Computed values

monoclinic AgAu3In intermetallic (space group C2/c) by DFT (LDA) (remark: doubtful: it includes the strain energy of another functional's geometry) => enthalpy of formation -0.12 eV atom⁻¹
monoclinic vanadium oxide (VO2) (space group P21/c) by DFT (LDA) => electronic DOS in a window of about ±0.4 eV centered on the Fermi energy 0.538 states/eV per atom, spin polarization ratio near the Fermi energy 57.28 %, highest spin moment of any atom 0.784 μB
orthorhombic titanium selenide (TiSe) (space group Pnma), +1.6% uniaxial strain along [001] by hybrid DFT (HSE06) => calculated E_g 0.00 eV
trigonal AlSiSb (space group P-3m1) by MACE-MPA-0 (machine-learned potential) => enthalpy of formation 0.07 eV atom⁻¹
orthorhombic iridium bismuth telluride (IrBiTe) (space group Pmn21) by DFT (r2SCAN) => electronic DOS in a window of about ±0.2 eV centered on the Fermi energy 0.142 states/eV per atom, shear modulus (VRH average) 63.51 GPa, Young's modulus (Voigt–Reuss–Hill average) 160.5 GPa, Poisson's ratio (Hill) 0.264, polycrystalline longitudinal sound velocity 4.082 km s⁻¹, S-wave velocity of the polycrystalline material 2.312 km s⁻¹
tetragonal SrPdAl3 intermetallic (space group I4mm) by hybrid DFT (HSE06) => calculated E_g 0.00 eV
monoclinic C6H8N2O4 (space group P21/c) by HSE06+D3(BJ) => enthalpy of formation -0.45 eV atom⁻¹
orthorhombic Ag4Co intermetallic (space group Ibam), -0.75% uniaxial strain along [100] by hybrid DFT (HSE06) => calculated E_g 0.00 eV
Pb3Cd3S2Se4 (space group P-3m1) by DFT (r2SCAN) => calculated min. direct gap 0.945 eV
hexagonal ordered Ta0.5Nb0.5Co2 (space group P63mc), spins ferromagnetic by DFT (r2SCAN) (remark: doubtful) => cell volume per atom 13.0 Å^3/atom
trigonal TiMo2S2Se4 (space group P3m1), -2% uniaxial strain along [1-100] by rev-vdW-DF2 => cell volume per atom 20.2 Å^3/atom
SrCaTi4O10 (space group P1), -3% biaxial strain in the (100) plane by WC (remark: doubtful) => hole effective mass (harmonic mean over directions) 3.106 m₀
orthorhombic Y4Pt3Ga intermetallic (space group Pmm2) by HISS+SOC => cell volume per atom 22.5 Å^3/atom
cubic SrCu3Ge4O12 (space group Im-3), on the lattice of SrCu3Sn4O12 by B3PW91 => calculated E_g 2.15 eV
Cd3HgSe4 (space group R3m), on the lattice of Cd3HgS4 by hybrid DFT (HSE06) => calculated E_g 1.19 eV
tetragonal CaC4O4 (space group I41/amd) by MACE-MPA-0 (machine-learned potential) => enthalpy of formation -1.32 eV atom⁻¹
tetragonal neptunium silicide (NpSi3) (space group P4/mmm), +2.4% biaxial strain in the (001) plane, other dimensions held by hybrid DFT (HSE06) => net magnetic moment μ 0.00 μ_B/atom
MgScZr (space group I4mm) by hybrid DFT (HSE06) => enthalpy of formation -0.07 eV atom⁻¹
monoclinic barium selenide (BaSe6) (space group C2/c) by vdW-DF2 (remark: doubtful: it includes the strain energy of another functional's geometry) => enthalpy of formation -0.48 eV atom⁻¹
tetragonal ordered MgS0.5Se0.5 (space group I-42d) by hybrid DFT (HSE06) => calculated min. direct gap 3.990 eV
rhombohedral rubidium praseodymium selenide (RbPrSe2) (space group R-3m), +0.8% biaxial strain in the (10-10) plane by MACE-MPA-0 (machine-learned potential) => strain-induced change in total energy 0.907 meV per atom, average in-plane stress (tensile positive) 0.531 GPa
orthorhombic PdAu2 intermetallic (space group Cmcm) by EAM (force field) => total energy with respect to the I4/mmm-ordered phase -3.833 meV per atom
LiCdI3 (space group C2/m) by r²SCAN+D3(BJ) => cell volume per atom 36.8 Å^3/atom
trigonal ordered RuSi0.5Ge0.5 (space group P-3m1) by DFT-PBEsol => calculated E_g 0.00 eV [measured: RuSi0.5Ge0.5 (alloy, P213): band gap 0.2 eV (electrical transport)]
monoclinic cadmium zinc telluride (Cd3Zn4Te7) (space group Cm) by DFT (r2SCAN) => enthalpy of formation -0.56 eV atom⁻¹
tetragonal MnFePd2Ni4 intermetallic (space group P4/mmm) by PET-OMat-S (machine-learned potential) (remark: without LO-TO splitting) => highest phonon wavenumber at q = 0 (without LO–TO splitting) 257 cm-1
trigonal potassium iridium oxide (KIrO2) (space group P-3m1) by GAM => incompressibility 102 GPa
tetragonal V2NbGa2 intermetallic (space group P4/mbm) by LAK (remark: doubtful: it includes the strain energy of another functional's geometry) => enthalpy of formation -0.24 eV atom⁻¹
hexagonal gold rhodium sulfide (AuRhS2) (space group P63/mmc) by SevenNet-0 (machine-learned potential) => incompressibility 91 GPa
tetragonal Ti2VAu intermetallic (space group P4/mmm) by TPSS => calculated E_g 0.00 eV
tetragonal Ti6CoAg intermetallic (space group I4/mmm) by DFT-PBEsol => cell volume per atom 15.5 Å^3/atom
tetragonal AgNi6Au intermetallic (space group P4/mmm) by PET-OMat-S (machine-learned potential) => shear modulus (VRH average) 67.72 GPa, Young's modulus (Voigt–Reuss–Hill average) 180.1 GPa, C11 230.1 GPa, C12 149.9 GPa, C13 149.5 GPa, C33 229.4 GPa